Calculated properties

HSEsol run on 2H-CuAlO2 (P63/mmc), +1.6% biaxial strain in the (10-10) plane, other dimensions held (remark: without LO-TO splitting) finished: highest zone-center phonon frequency = 857 cm-1; vs measured: unstrained CuAlO2 (rhombohedral delafossite, R-3m): highest zone-centre phonon = 767.2 cm⁻¹ (Raman spectroscopy)
r²SCAN run on BaCu2HfTe4 (I222) (remark: without LO-TO splitting) finished: highest zone-center phonon frequency = 238 cm-1
GGA-PBEsol run on TiNb2N3 (Cm) (remark: without LO-TO splitting) finished: highest zone-center phonon frequency = 623 cm-1
PET-MAD-S 1.6 (machine-learned potential) run on Tl4CdSb4S (R3m) (remark: without LO-TO splitting) finished: highest zone-center phonon frequency = 242 cm-1
PET-MAD-S 1.6 (machine-learned potential) run on Cs3FrI4 (Cmmm), at the lattice parameters of FrCs3Br4 (remark: without LO-TO splitting) finished: highest zone-center phonon frequency = 94 cm-1
r²SCAN run on GaHf4Si (I422) (remark: without LO-TO splitting) finished: highest zone-center phonon frequency = 312 cm-1
r²SCAN run on NiCo4 (Immm) (remark: without LO-TO splitting) finished: highest zone-center phonon frequency = 256 cm-1
GGA-PBEsol run on K2HfBrI5 (I4mm) (remark: without LO-TO splitting) finished: highest zone-center phonon frequency = 197 cm-1
r²SCAN+rVV10 run on α-lead monoxide, +0.8% axial strain in the [100] direction (remark: without LO-TO splitting) finished: highest zone-center phonon frequency = 422 cm-1
GGA-PBEsol run on ScAu5 (F-43m) (remark: without LO-TO splitting) finished: highest zone-center phonon frequency = 254 cm-1
PET-OMat-S (machine-learned potential) run on Pt7Mg (Fm-3m) (remark: without LO-TO splitting) finished: highest zone-center phonon frequency = 269 cm-1
GGA-PBEsol run on ScLaPS (R3m) (remark: without LO-TO splitting) finished: highest zone-center phonon frequency = 319 cm-1
PET-OMAD-S (machine-learned potential) run on Cd2MgSeTe2 (P3m1) (remark: without LO-TO splitting) finished: highest zone-center phonon frequency = 245 cm-1
SevenNet-l3i5 (machine-learned potential) run on AlZr2Y (P4/mmm), at the lattice parameters of ScZr2Al (remark: without LO-TO splitting) finished: highest zone-center phonon frequency = 295 cm-1
GGA-PBEsol run on Au5Ta (C2/m) (remark: without LO-TO splitting) finished: highest zone-center phonon frequency = 162 cm-1
HISS run on L12 Rh3Nb, -2% (111) biaxial strain (remark: without LO-TO splitting) finished: highest zone-center phonon frequency = 282 cm-1
r²SCAN run on AgInI4 (I-4), at 3 GPa (remark: without LO-TO splitting) finished: highest zone-center phonon frequency = 188 cm-1
PET-MAD-S 1.6 (machine-learned potential) run on Tl6Si5 (R-3c) (remark: without LO-TO splitting) finished: highest zone-center phonon frequency = 413 cm-1
MACE-MPA-0 (machine-learned potential) run on Hg4SSeTe2 (R3m) (remark: without LO-TO splitting) finished: highest zone-center phonon frequency = 218 cm-1
GGA-PBEsol run on Ga2Ni2Ba (C2/m) (remark: without LO-TO splitting) finished: highest zone-center phonon frequency = 271 cm-1
MACE-MPA-0 (machine-learned potential) run on SnNi2Zr2 (Cmmm) (remark: without LO-TO splitting) finished: highest zone-center phonon frequency = 230 cm-1
MACE-MPA-0 (machine-learned potential) run on ZnSrBa2S4 (P2/m) (remark: without LO-TO splitting) finished: highest zone-center phonon frequency = 262 cm-1
SevenNet-l3i5 (machine-learned potential) run on LaLiSe2 (R-3m) (remark: without LO-TO splitting) finished: highest zone-center phonon frequency = 215 cm-1
GGA-PBEsol run on Ag3PSe4 (P-43m) (remark: without LO-TO splitting) finished: highest zone-center phonon frequency = 347 cm-1